Computed values

crystal; symmetry; case; theory; theoretical band gap [eV]; measured
Na4ZnAs2 (sodium zinc arsenide); R-3m; under biaxial strain of -2.4% in the (0001) plane; r2SCAN0; 2.11; -
Pb3SeTe2; Immm; +1% biaxial strain in the (001) plane; BEEF-vdW; 0.73; -
zinc silicon nitride; P3m1; -0.75% uniaxial deformation along [11-20]; HSE06; 2.07; -
Zn2SiO4; Cmmm; -; HSE06; 3.78; Zn2SiO4 (willemite, R-3): band gap 5.4 eV
ZnAsP; I2_12_12_1; -; HISS+SOC; 1.60; -
Na3HF2; Immm; -1.6% uniaxial deformation along [001]; GW (G₀W₀@r2SCAN); 8.57; -
ZrNbGe2Sb2; P4mm; -; rev-vdW-DF2; 0.00; -
Cr3Si-type Mo3Sn; -; +1.6% (110) biaxial strain, out-of-plane dimension fixed; HISS; 0.00; -
dolomite-type BaB2TiO6; R-3; -; HSE06; 4.34; -
molybdenum mononitride; P6_3/mmc; under biaxial strain of +1.2% in the (10-10) plane; optB88-vdW; 0.00; unstrained MoN (P63mc): band gap 0 eV (a metal, no gap)
C5N4; R3c; -; HSE06+D3; 7.66; -
Ba4Mg2PtAuSn4; Imm2; -; r2SCAN+SOC; 0.00; -
cadmium silicon arsenide; P-4m2; -; LAK; 0.00; CdSiAs2 (chalcopyrite, I-42d): band gap 1.55 eV
RuGe (ruthenium germanide); R-3m; constrained to the PtGe lattice; HSE06; 0.00; unstrained RuGe (B20 cubic, P213): band gap 0.15 eV (ceramic, electrical resistivity)
NaHgBiF6 (sodium mercury bismuth fluoride); P3; -; evGW@r2SCAN; 6.50; -
Be2Zn4Se4STe; P1; -; HSE06; 2.72; -